Calculated properties

CuSi2O5 (Imm2) by r2SCAN+rVV10 -> cell volume per atom 14.1 Å^3/atom
Nb2CrB6 (P6/mmm) by r²SCAN -> cell volume per atom 8.8 Å^3/atom
Li2Mn2PN (P4mm) by r2SCAN+rVV10 -> cell volume per atom 12.9 Å^3/atom
CsTaSe5 (C2221), spin-restricted by r2SCAN+rVV10 -> cell volume per atom 39.4 Å^3/atom
SmRuSi (P4/nmm) by r²SCAN -> cell volume per atom 20.0 Å^3/atom [measured: volume 19.50 Å³/atom (diffraction)]
ordered Ta0.5Nb1.5O3 (R-3) by r²SCAN -> cell volume per atom 13.7 Å^3/atom
Sr2Mn3Sb2O2 (I4/mmm) by r²SCAN -> cell volume per atom 19.9 Å^3/atom
SiH2Cl2 (Cmc21) by r2SCAN+D4 -> cell volume per atom 22.3 Å^3/atom
Eu4H2O3 (P-3m1) by PBE -> cell volume per atom 15.4 Å^3/atom
Ta2W2Ni (I4/mmm) by PBE -> cell volume per atom 15.9 Å^3/atom
CoGeWO6 (P42nm) by r2SCAN+U -> cell volume per atom 10.4 Å^3/atom
Rb2AgIrBr6 (Fm-3m) by r²SCAN -> cell volume per atom 30.0 Å^3/atom